PBEsol gives PtPdCo2Si4 (Pm) a mean density of states in a window of roughly ±0.2 eV centred on E_F of 0.292 states/eV per atom.

r2SCAN+rVV10 predicts that germanium carbide (GeC) (Cm, monoclinic) (remark: doubtful) has a mean density of states in a window of roughly ±0.2 eV centred on E_F of 0.043 states/eV per atom.

vdW-DF2 predicts that AuInO₂ (P4/mmm, tetragonal) has a mean density of states in a window of roughly ±0.2 eV centred on E_F of 0.412 states/eV per atom and a ⟨v_F⟩ of 2.595 10⁵ m/s.

RPBE predicts that Al3V2As3 (R32) (no spin) has a mean density of states in a window of roughly ±0.2 eV centred on E_F of 0.974 states/eV per atom.

PBE gives In₅N₃As₂ (I-4m2, tetragonal) a mean density of states in a window of roughly ±0.2 eV centred on E_F of 0.157 states/eV per atom.

PBE+U predicts that cubic perovskite SrNbO3 (Pm-3m) has a mean density of states in a window of roughly ±0.2 eV centred on E_F of 0.250 states/eV per atom.

optB88-vdW gives TaSbI (P3m1) a mean density of states in a window of roughly ±0.2 eV centred on E_F of 0.723 states/eV per atom and a ⟨v_F⟩ of 4.108 10⁵ m/s.

r2SCAN predicts that TiMoN₂ (P4/mmm, tetragonal) has a mean density of states in a window of roughly ±0.2 eV centred on E_F of 0.564 states/eV per atom and a ⟨v_F⟩ of 5.414 10⁵ m/s.

PBE predicts that ordered Hf₀.₅Ti₀.₅N (P-6m2, hexagonal) has a mean density of states in a window of roughly ±0.2 eV centred on E_F of 0.269 states/eV per atom.

PBEsol gives ScGeGaTe₄ (I-4m2, tetragonal) a mean density of states in a window of roughly ±0.2 eV centred on E_F of 0.500 states/eV per atom.

RPBE gives NiAgIn₄ (I422, tetragonal) a mean density of states in a window of roughly ±0.2 eV centred on E_F of 0.497 states/eV per atom.

LDA predicts that Mg2Ni3P (R-3m) (+1.5% uniaxial strain along [0001]) has a mean density of states in a window of roughly ±0.2 eV centred on E_F of 0.514 states/eV per atom.

PBEsol gives silver antimony selenide (AgSbSe₂) (R-3m, rhombohedral) (on the lattice of AgAsSe2) a mean density of states in a window of roughly ±0.2 eV centred on E_F of 0.200 states/eV per atom and a ⟨v_F⟩ of 6.268 10⁵ m/s.

PBE+D3(BJ) predicts that VSnS₂Se₂ (P3m1, trigonal) has a mean density of states in a window of roughly ±0.2 eV centred on E_F of 0.389 states/eV per atom, a near-E_F spin polarization of 75.02 % and a max. atomic spin moment m_s of 1.167 μ_B.

PBE gives WC-type molybdenum phosphide a mean density of states in a window of roughly ±0.2 eV centred on E_F of 0.405 states/eV per atom and a ⟨v_F⟩ of 6.025 10⁵ m/s.

PBE+D4 gives Na₅PF₂ (P4/mmm, tetragonal) (at 9 GPa) (remark: doubtful) a mean density of states in a window of roughly ±0.2 eV centred on E_F of 0.100 states/eV per atom.

PBEsol predicts that BiTe (Fm-3m) has a mean density of states in a window of roughly ±0.2 eV centred on E_F of 0.756 states/eV per atom and a ⟨v_F⟩ of 12.37 10⁵ m/s.

PBEsol gives BaZrSe3 (P63/mmc) (on the lattice of BaZrS3) a mean density of states in a window of roughly ±0.2 eV centred on E_F of 0.266 states/eV per atom.

r2SCAN predicts that CsCl-type TiAu has a mean density of states in a window of roughly ±0.2 eV centred on E_F of 0.804 states/eV per atom, a ⟨v_F⟩ of 3.748 10⁵ m/s, a near-E_F spin polarization of 23.64 % and a max. atomic spin moment m_s of 0.951 μ_B. When TiAu (Pmma) is measured, the ordered moment is 0.15 μB (for Ti, at 2 K, by neutron diffraction, on a polycrystal).

LDA gives GaSn₃ (Fm-3m, cubic) (on the lattice of GaPb3) (remark: doubtful) a mean density of states in a window of roughly ±0.2 eV centred on E_F of 0.690 states/eV per atom and a ⟨v_F⟩ of 8.986 10⁵ m/s.

MS2 predicts that HfTa₂NbC₄ (Pmm2, orthorhombic) has a mean density of states in a window of roughly ±0.2 eV centred on E_F of 0.313 states/eV per atom.

PBEsol+SOC predicts that ordered W₀.₆₂₅Mo₀.₃₇₅ (R32, rhombohedral) (remark: doubtful) has a mean density of states in a window of roughly ±0.2 eV centred on E_F of 0.478 states/eV per atom.

RPBE gives Co₂Ni₂Cu (R-3m, rhombohedral) a mean density of states in a window of roughly ±0.2 eV centred on E_F of 1.079 states/eV per atom, a near-E_F spin polarization of -70.96 % and a max. atomic spin moment m_s of 1.643 μ_B.

PBEsol gives Ni₂CuSn (F-43m, cubic) (at 2 GPa) a mean density of states in a window of roughly ±0.2 eV centred on E_F of 0.554 states/eV per atom and a ⟨v_F⟩ of 6.137 10⁵ m/s.